First-principles data

Au3Ag3Sn2 (Pmm2), uniaxial strain ∥ [010]: +1.6% by PBEsol+D3(BJ) (remark: doubtful) => density of states within about 0.2 eV of the Fermi level 0.305 states/eV per atom
TiNb (R-3m) by DFT-r2SCAN => density of states within about 0.2 eV of the Fermi level 1.471 states/eV per atom, mean Fermi velocity 4.172 10⁵ m/s
VZrS2Se2 (P-3m1) by WC => density of states within about 0.2 eV of the Fermi level 0.426 states/eV per atom, spin polarisation near the Fermi level 63.54 %, largest spin moment on one atom 1.298 μB
CoNi2Cu (P2/m), uniaxial strain ∥ [010]: -0.8% by DFT-PBE => density of states within about 0.2 eV of the Fermi level 1.273 states/eV per atom, mean Fermi velocity 2.449 10⁵ m/s, spin polarisation near the Fermi level -71.54 %, largest spin moment on one atom 1.675 μB
gold (Fm-3m) by DFT-PBEsol => density of states within about 0.2 eV of the Fermi level 0.281 states/eV per atom, mean Fermi velocity 13.44 10⁵ m/s, shear modulus (Hill average) 24.44 GPa, Young's modulus (Hill average) 70.06 GPa, Poisson's ratio (Hill average) 0.434, longitudinal speed of sound in a polycrystal 3.290 km/s; vs experiment: shear modulus = 28.2 GPa (polycrystal), Young's modulus = 78 GPa (fcc), Poisson's ratio = 0.42 (hard drawn), longitudinal speed of sound = 3.37 km/s
TiVGe4 (F222), uniaxial strain ∥ [100]: -1.6% by rev-vdW-DF2 => density of states within about 0.2 eV of the Fermi level 0.455 states/eV per atom
TmAg2In (Fm-3m) by DFT-PBEsol => density of states within about 0.2 eV of the Fermi level 2.548 states/eV per atom, mean Fermi velocity 1.373 10⁵ m/s, spin polarisation near the Fermi level -82.15 %, shear modulus (Hill average) 20.43 GPa, Young's modulus (Hill average) 56.28 GPa, elastic constant C11 89.28 GPa
Hf3ZrN4 (C2/m), +3% uniaxial strain along [010] by DFT-r2SCAN => density of states within about 0.2 eV of the Fermi level 0.305 states/eV per atom, energy relative to the unstrained cell 11.36 meV/atom, uniaxial stress, positive in tension 10.48 GPa
lanthanum hexaboride (Pm-3m), uniaxial strain ∥ [001]: -0.75% by SCAN => density of states within about 0.2 eV of the Fermi level 0.123 states/eV per atom, energy relative to the unstrained cell 0.944 meV/atom, uniaxial stress, positive in tension -3.799 GPa
TiNbN2 (P4/mmm), +1% [001] uniaxial strain, lateral dimensions fixed by DFT (LDA) => density of states within about 0.2 eV of the Fermi level 0.430 states/eV per atom, mean Fermi velocity 8.411 10⁵ m/s, energy relative to the unstrained cell 2.035 meV/atom, uniaxial stress, positive in tension 7.210 GPa
hexagonal close-packed lithium, (11-20) biaxial strain, ε = +3.6% by AM05 => density of states within about 0.2 eV of the Fermi level 0.495 states/eV per atom, mean Fermi velocity 7.947 10⁵ m/s
rock-salt lanthanum arsenide, biaxially strained by +4.5% in the (001) plane, cell otherwise fixed by PBE+SOC (remark: doubtful) => density of states within about 0.2 eV of the Fermi level 0.069 states/eV per atom
InSnO3Br (Pmmm) by DFT-PBEsol (remark: doubtful) => density of states within about 0.2 eV of the Fermi level 0.111 states/eV per atom
Mo2ReS5Se, free-standing 2D crystal, -1% uniaxial strain along the shortest lattice vector by DFT-PBEsol => density of states within about 0.2 eV of the Fermi level 0.500 states/eV per atom, energy relative to the unstrained cell 1.270 meV/atom, uniaxial stress, positive in tension -1.048 N/m
AlIn3Sb2Bi2 (Fmm2), uniaxial strain ∥ [010]: -1% by DFT-PBEsol => density of states within about 0.2 eV of the Fermi level 0.294 states/eV per atom
WReSSe3 (P3m1), at 2 GPa by PBE+D3(BJ) => density of states within about 0.2 eV of the Fermi level 0.548 states/eV per atom, largest spin moment on one atom 0.000 μB
cupric oxide (P4_2/mmc), (001) biaxial strain, ε = +3% by DFT-r2SCAN => density of states within about 0.2 eV of the Fermi level 0.524 states/eV per atom, mean Fermi velocity 3.172 10⁵ m/s
MgZn (Fd-3m) by DFT-r2SCAN => density of states within about 0.2 eV of the Fermi level 0.309 states/eV per atom, mean Fermi velocity 11.29 10⁵ m/s
In3SbSe3Te3 (Pm), at the lattice parameters of Bi3SbSe3Te3 by PBE+D3(BJ) => density of states within about 0.2 eV of the Fermi level 0.189 states/eV per atom
TaW7 (C2/m) by DFT-PBE => density of states within about 0.2 eV of the Fermi level 0.384 states/eV per atom
manganese telluride (P6_3/mmc), (0001) biaxial strain, ε = +2.4% by WC => density of states within about 0.2 eV of the Fermi level 1.174 states/eV per atom, mean Fermi velocity 2.352 10⁵ m/s, spin polarisation near the Fermi level -35.13 %, largest spin moment on one atom 2.225 μB; vs experiment: unstrained MnTe (hexagonal NiAs type, P63/mmc): ordered moment = 4.8 μB (for Mn, neutron diffraction)
BaTi2SnS6 (P4/mmm), at the lattice parameters of PbTi2SnS6 by DFT-r2SCAN => density of states within about 0.2 eV of the Fermi level 0.206 states/eV per atom
Ta2TiCN2 (Pm) by DFT-PBEsol => density of states within about 0.2 eV of the Fermi level 0.357 states/eV per atom
Fe2AlB2 (Cmmm) by r2SCAN+rVV10 => density of states within about 0.2 eV of the Fermi level 0.174 states/eV per atom, spin polarisation near the Fermi level 37.35 %, largest spin moment on one atom 1.570 μB; vs experiment: ordered moment = 1.4 μB (orthorhombic AlFe2B2 type, for Fe, neutron powder diffraction)
Sn4ZnSe5 (I4/mmm) by DFT (LDA) => density of states within about 0.2 eV of the Fermi level 0.100 states/eV per atom
SrPd2As2 (I4/mmm), (001) biaxial strain, ε = +1% by revTPSS (remark: doubtful: the k-mesh, or the interpolation on it, may be too coarse) => density of states within about 0.2 eV of the Fermi level 0.393 states/eV per atom
CuSnO2 (P4mm), uniaxial strain ∥ [001]: +1.5% by PW91 => density of states within about 0.2 eV of the Fermi level 0.430 states/eV per atom, mean Fermi velocity 3.333 10⁵ m/s
W4Mo3 (Fmmm) by vdW-DF-cx => density of states within about 0.2 eV of the Fermi level 0.535 states/eV per atom
Ga4S3Se3 (P2/m), on the lattice of Al4S3Se3 by PBE+D3(BJ) (remark: doubtful) => density of states within about 0.2 eV of the Fermi level 0.177 states/eV per atom
HfTiSe4 (P-3m1) by DFT-r2SCAN => density of states within about 0.2 eV of the Fermi level 0.111 states/eV per atom
Mn2PCl (P3m1) by DFT-PBEsol (remark: not the ground state) => density of states within about 0.2 eV of the Fermi level 0.696 states/eV per atom, mean Fermi velocity 1.465 10⁵ m/s, spin polarisation near the Fermi level -72.90 %, largest spin moment on one atom 3.683 μB
CrNi3Tl2Se4 (P-4m2) by DFT (LDA) => density of states within about 0.2 eV of the Fermi level 0.955 states/eV per atom, spin polarisation near the Fermi level 37.40 %, largest spin moment on one atom 2.821 μB